Task: estimate the r2SCAN result for LaYMo2N6 (P21/m).
Answer: total magnetic moment per atom 0.00 μ_B/atom

Task: estimate the r2SCAN+rVV10 result for β-Mg3As2 (P-3m1).
Answer: total magnetic moment per atom 0.00 μ_B/atom

Q: What does PBEsol give for IrO2 (P42/mnm)?
A: The total magnetic moment per atom is 0.00 μ_B/atom.

Task: estimate the r2SCAN+rVV10 result for monoclinic Al$_{2}$HfSe$_{5}$ (P2$_{1}$/m).
Answer: total magnetic moment per atom 0.00 μ_B/atom

Q: What does r2SCAN give for hexagonal BaBi (P6$_{3}$/mmc)?
A: The total magnetic moment per atom is 0.00 μ_B/atom.

Task: estimate the r2SCAN result for monoclinic Cu$_{5}$SSi$_{2}$ (P2$_{1}$/m).
Answer: total magnetic moment per atom 0.00 μ_B/atom

Task: estimate the r2SCAN+U result for tetragonal AlO$_{4}$Ru (I4$_{1}$md).
Answer: total magnetic moment per atom 0.00 μ_B/atom

Q: What does r2SCAN+U give for Cu2GeO4 (C2/m)?
A: The total magnetic moment per atom is 0.00 μ_B/atom.

Q: What does r2SCAN+rVV10 give for triclinic Co$_{2}$MoNbS$_{6}$ (P1) (remark: the magnetic order is undecided)?
A: The total magnetic moment per atom is 0.00 μ_B/atom.

Q: What does r2SCAN+rVV10 give for orthorhombic La$_{2}$NiS$_{5}$Zn (Pbcm)?
A: The total magnetic moment per atom is 0.00 μ_B/atom.

Q: What does r2SCAN+rVV10 give for rhombohedral Sb$_{4}$Te$_{3}$ (R$\bar{3}$m)?
A: The total magnetic moment per atom is 0.00 μ_B/atom.

Q: What does r2SCAN give for cochromite (CoCr$_{2}$O$_{4}$)?
A: The total magnetic moment per atom is 0.43 μ_B/atom.
As measured, it has a net moment of 0.0114 μB/atom (the net moment of a conical spiral, on a single crystal).

Q: What does r2SCAN give for triclinic InNO$_{4}$Sr (P$\bar{1}$)?
A: The total magnetic moment per atom is 0.00 μ_B/atom.

Task: estimate the r2SCAN+rVV10 result for monoclinic CoMnSe$_{3}$ (C2/m).
Answer: total magnetic moment per atom 0.80 μ_B/atom

Q: What does r2SCAN+rVV10 give for BiSc3Te6 (Cm)?
A: The total magnetic moment per atom is 0.00 μ_B/atom.

Task: estimate the r2SCAN result for tetragonal CrGaMn$_{4}$V$_{2}$ (I4/mmm).
Answer: total magnetic moment per atom 0.62 μ_B/atom

Q: What does r2SCAN give for orthorhombic Be$_{2}$O$_{4}$Si (Pmn2$_{1}$)?
A: The total magnetic moment per atom is 0.00 μ_B/atom.

Q: What does r2SCAN give for monoclinic Co$_{4}$Si$_{3}$ (P2$_{1}$) (remark: the magnetic order is undecided)?
A: The total magnetic moment per atom is 0.39 μ_B/atom.

Task: estimate the r2SCAN+rVV10 result for trigonal Bi$_{2}$Si$_{2}$Zn (P3).
Answer: total magnetic moment per atom 0.00 μ_B/atom

Q: What does r2SCAN give for orthorhombic AgC$_{3}$Zn$_{5}$ (Pmc2$_{1}$)?
A: The total magnetic moment per atom is 0.00 μ_B/atom.

Task: estimate the r2SCAN result for AlGe3MoN5 (P1).
Answer: total magnetic moment per atom 0.00 μ_B/atom

Task: estimate the r2SCAN+rVV10 result for orthorhombic CuF$_{4}$Sc$_{2}$Te$_{2}$ (Cmcm).
Answer: total magnetic moment per atom 0.00 μ_B/atom

Task: estimate the r2SCAN+rVV10 result for tetragonal Bi$_{2}$ZnZr (I4/mmm).
Answer: total magnetic moment per atom 0.00 μ_B/atom

Q: What does r2SCAN give for tetragonal CuNi$_{4}$Pd$_{4}$ (I4/mmm)?
A: The total magnetic moment per atom is 0.47 μ_B/atom.